Task: estimate the HSE result for KMgSb (P4/nmm).
Answer: calculated direct band gap 1.89 eV

Q: What does Boltzmann equation in r2SCAN give for Al2(CN2)3 (R-3c)?
A: The Wigner coherence term as a fraction of the total lattice thermal conductivity at room temperature (r2SCAN, Boltzmann transport) is 4.69 %, the r2SCAN Boltzmann-transport lattice thermal conductivity anisotropy (highest/lowest direction) at room temperature is 1.48, the κ<sub>lat</sub> along the lowest-conductivity axis (T = 300 K, BTE, r²SCAN) is 12.83 W m-1 K-1, the average frequency-normalised phonon linewidth at room temperature (Boltzmann transport, r2SCAN) is 1.11 % and the average κ<sub>L</sub> (r2SCAN, 300 K) is 14.89 W m-1 K-1.

Task: estimate the GGA-PBEsol result for YRu<sub>3</sub>B<sub>2</sub> (P6/mmm, hexagonal).
Answer: G-modulus 116 GPa and E 300 GPa

Task: estimate the r²SCAN result for Sr2AgHgCdV3O12 (Ibca).
Answer: density 5.60 g/cc, E<sub>hull</sub> (compound itself excluded from the hull) 25 meV per atom and cohesive energy 5.11 eV per atom

Q: What does r2SCAN+U give for Cu<sub>5</sub>V<sub>2</sub>O<sub>8</sub> (P2<sub>1</sub>/c, monoclinic)?
A: The density is 4.76 g/cc and the E<sub>hull</sub> (compound itself excluded from the hull) is 28 meV per atom.

Task: estimate the r²SCAN result for Li<sub>2</sub>Hf<sub>3</sub>N<sub>4</sub> (R-3m, rhombohedral).
Answer: volume 10.6 Å3/atom

Q: What does r²SCAN give for Na3LiBe2F8 (C2/m)?
A: The calculated band gap is 7.66 eV.

Q: What does r2SCAN+rVV10 give for the (01-12) surface of BiIrSe2 (R-3m)?
A: The γ<sub>surf</sub> is 0.64 J/m².

In the lab, Nb4N5 (I4/m) shows a volume of 11.28 Å³/atom (diffraction).
Q: What does r²SCAN give for Nb<sub>4</sub>N<sub>5</sub> (I4/m, tetragonal)?
A: The volume is 11.2 Å3/atom.

Q: What does r2SCAN+rVV10 give for Mn5Si3-type Y<sub>5</sub>Si<sub>3</sub>?
A: The width of the energy window where the principal components of Re ε differ in sign is 0.00 eV, the metric chroma (C*) is 3, the CIE 1976 lightness (L*) is 73, the red–green coordinate a* is 3, the b* is -2 and the lowest plasma energy ħω_p over all polarisations is 1.74 eV.

Q: What does r²SCAN give for ZnAlRhO<sub>4</sub> (Imma, orthorhombic)?
A: The volume is 10.2 Å3/atom.

Task: estimate the r2SCAN, of the electrons alone, at long wavelengths result for La17Sc15O48 (P-1).
Answer: RI 2.148 and n<sub>max</sub> − n<sub>min</sub> 0.045

Task: estimate the GGA-PBEsol result for orthorhombic lead antimonate (Ima2, orthorhombic).
Answer: density 8.24 g/cc and E<sub>hull</sub> (compound itself excluded from the hull) 3 meV per atom

Q: What does r2SCAN+rVV10 give for Ba<sub>3</sub>Rh<sub>2</sub>F<sub>12</sub> (Pn-3m, cubic)?
A: The density is 5.19 g/cc, the E<sub>hull</sub> (compound itself excluded from the hull) is 48 meV per atom and the cohesive energy is 4.80 eV per atom.

Q: What does r²SCAN give for Cu<sub>5</sub>NiGa<sub>2</sub>S<sub>8</sub> (P-42m, tetragonal)?
A: The density is 4.49 g/cc, the E<sub>hull</sub> (compound itself excluded from the hull) is 26 meV per atom, the cohesive energy is 3.85 eV per atom and the DOS at the Fermi level is 0.30 per eV per atom.

Q: What does AMSET without the carriers' screening of phonons (r2SCAN's bands fitted to HSE06's, with spin-orbit coupling) give for BiScTe<sub>3</sub> (C2/c, monoclinic) (temperature: 600, bands: hse06, carriers: holes, doping: 19)?
A: The μ<sub>p</sub> at 600 K from AMSET is 6 cm²/(V s), the μ<sub>h</sub> (AMSET, 600 K, second-best axis) is 5 cm²/(V s), the polar optical phonon (POP) fraction of intrinsic hole scattering at 600 K is 96 %, the hole POP scattering rate at 600 K (undoped crystal) is 227.1 per ps, the hole mobility at p = 10¹⁹ cm⁻³ and 600 K (AMSET) is 5 cm²/(V s) and the AMSET-predicted p-type electrical conductivity at a carrier density of 10¹⁹ cm⁻³ and T = 600 K is 9 S/cm.

Task: estimate the r2SCAN+U result for nickel niobate (NiNb<sub>2</sub>O<sub>6</sub>) (P2<sub>1</sub>/c, monoclinic).
Answer: bulk elastic modulus 169 GPa

Task: estimate the AMSET without the carriers' screening of phonons (r2SCAN's bands fitted to HSE06's, with spin-orbit coupling) result for BaNb<sub>2</sub>Te<sub>4</sub> (Pbcm, orthorhombic) (temperature: 600, bands: hse06, carriers: holes, doping: 19).
Answer: AMSET thermopower at 600 K for 10¹⁹ cm⁻³ hole doping 366 μV/K, peak thermoelectric power factor (PF) for holes calculated with AMSET at 600 K 13.4 μW/(cm K²), p-type PF_max (AMSET, best axis, 600 K) 19.4 μW/(cm K²), p-type power factor anisotropy at 600 K (AMSET, best-axis peak over worst-axis value at the same doping) 6.6 and figure of merit zT at 600 K and optimal hole doping, using an assumed value of κ<sub>l</sub> 0.64

Task: estimate the phonons alone in r2SCAN, at 300 K result for Ti<sub>2</sub>GeN (P6<sub>3</sub>/mmc, hexagonal) (spin-orbit: if heavy).
Answer: phonon-limited electrical resistivity at room temperature (r2SCAN, including any spin-orbit correction) 19.23 μΩ-cm and electronic mean free path ℓ at room temperature from r²SCAN, with any spin–orbit coupling correction included 5.7 nm

Q: What does r²SCAN give for Bi<sub>10</sub>SiF<sub>6</sub> (P-1, triclinic)?
A: The density is 8.48 g/cc, the E<sub>hull</sub> (compound itself excluded from the hull) is 112 meV per atom, the cohesive energy is 3.22 eV per atom and the DOS at the Fermi level is 0.10 per eV per atom.

Task: estimate the G₀W₀@r2SCAN (with r2SCAN's spin-orbit coupling added) result for GeSi2O6 (P43212).
Answer: calculated direct bandgap E<sub>g</sub>,dir (G0W0 with SOC) 8.65 eV and calculated difference between the direct and fundamental band gaps (G0W0+SOC) 0.00 eV

Task: estimate the r²SCAN result for the LiZnTiVN<sub>4</sub>(112) surface (I-4, tetragonal).
Answer: γ<sub>surf</sub> 1.76 J/m²

Q: What does r²SCAN give for Na<sub>6</sub>BeO<sub>4</sub> (P6<sub>3</sub>mc, hexagonal) (remark: without LO-TO splitting)?
A: The highest phonon wavenumber at q = 0 (without LO–TO splitting) is 656 1/cm.

Q: What does r²SCAN give for YScTe3Se (P-1)?
A: The formation enthalpy is -1.38 eV per atom.